First-principles data

1. VTi2HfO8 (space group Cmmm): DFT-LDA largest local magnetic moment (spin contribution) 0.801 Bohr magnetons
2. Li4PCl (space group R-3m), -1% biaxial strain parallel to (0001): DFT (PBEsol) calculated VBM–CBM gap 0.6 eV
3. HfSiO4 (hafnium orthosilicate) (space group Cmmm): WC volume 10 A^3/atom [experiment: HfSiO4 (I41/amd): volume 10.73 Å³/atom (diffraction)]
4. TaWRu2 (space group Pmmm), at 20 GPa: DFT (PBEsol) calculated VBM–CBM gap 0.0 eV
5. CdPtBa2C6 (space group Fm-3m): DFT (PBE) density of electronic states g(E) within roughly 0.2 eV on either side of the Fermi level 1.091 states/eV per atom
6. rutile titania, -3% biaxial strain parallel to (110): Buckingham (force field) ΔE vs. the undeformed cell 36.77 meV atom⁻¹, ⟨σ_∥⟩ (tension positive) -20.79 GPa
7. LiSbOTe (space group R3m): DFT (r2SCAN) electron effective mass m* 0.30 m_0
8. HgMnSSe (space group P3m1): MACE-MPA-0 (machine-learned potential) lowest Γ-point phonon frequency excluding acoustic modes (imaginary reported as negative) 29.17 1/cm